LDA gives barium silver titanium fluoride (BaAg2TiF8) [P2/m, no. 10] a volume of 14.4 Å³ per atom. LDA gives monoclinic zinc tungsten oxide a volume of 10.6 Å³ per atom. In the lab, it shows a volume of 11.03 Å³/atom (diffraction). PBEsol gives Au2HgSiSe4 [I-42m, no. 121] a volume of 24.9 Å³ per atom. PET-OMat-S (machine-learned potential) gives the Ir-Rh compound IrRh [P4/mmm, no. 123] a volume of 14.3 Å³ per atom.